According to GGA-PBE, orthorhombic MgGeN2 [Pna21] has a unit-cell parameter a of 5.550 Å, a lattice parameter b of 6.659 Å, a cell length c of 5.223 Å, a density of 4.300 g/cm3, a mean nearest-neighbour distance of 1.929 Å and a d_min(Ge–first shell) of 1.870 Å. As measured, it has a = 5.502, b = 6.625, c = 5.184 Å (293 K, powder XRD, on the paper's own axes) and a density of 4.41 g/cm³ (X-ray density, X-ray powder diffraction).
At the GGA-PBEsol level, Na₂Mg₅Sn₃ [I4/mmm, #139] shows a unit-cell parameter a of 4.657 Å, a cell length c of 23.49 Å, a density of 3.413 g/cm3, a mean nearest-neighbour distance of 2.990 Å, a d_min(Mg–first shell) of 2.871 Å and a distance from magnesium to the furthest atom in its first coordination sphere of 3.564 Å.
According to GGA-PBE, KNaNiF4 [Fmm2] (at 7.5 GPa) has a unit-cell parameter a of 5.477 Å, a lattice parameter b of 5.476 Å, a cell length c of 12.11 Å, a density of 3.599 g/cm3, a mean nearest-neighbour distance of 2.062 Å and a d_min(Ni–first shell) of 1.940 Å.
According to PBE+D3(BJ), WMoSe₂Te₂ [P3m1, #156] (biaxial ε_∥ = -1%, (0001) plane) has a unit-cell parameter a of 3.348 Å, a cell length c of 13.23 Å, a density of 8.961 g/cm3, a mean nearest-neighbour distance of 2.591 Å, a d_min(Mo–first shell) of 2.529 Å and a distance from molybdenum to the furthest atom in its first coordination sphere of 2.701 Å.
According to GGA-PBEsol, MnPtAs [F-43m, #216] (spin-paired calculation) has a unit-cell parameter a of 5.789 Å, a density of 11.12 g/cm3 and a mean nearest-neighbour distance of 2.507 Å.
At the GGA-PBEsol level, Cd3Mn2Te5 [R-3m] (remark: not the ground state) shows a unit-cell parameter a of 4.140 Å, a cell length c of 51.03 Å, a density of 7.139 g/cm3, a mean nearest-neighbour distance of 2.880 Å, a d_min(Cd–first shell) of 2.923 Å and a distance from cadmium to the furthest atom in its first coordination sphere of 3.087 Å.
At the GGA-PBE level, Ba3NBi [P63/mmc] shows a unit-cell parameter a of 7.765 Å, a cell length c of 6.800 Å, a density of 5.939 g/cm3 and a mean nearest-neighbour distance of 2.952 Å. In the lab, it shows a = 7.613, c = 6.681 Å (Guinier powder XRD).
At the r²SCAN level, NaLaSn2O6 [Fm-3m] (at 2.5 GPa) shows a unit-cell parameter a of 8.017 Å, a density of 6.384 g/cm3, a mean nearest-neighbour distance of 2.170 Å, a d_min(Sn–first shell) of 2.004 Å, a distance from tin to the furthest atom in its first coordination sphere of 2.004 Å and a ΔV/V of -1.370 %.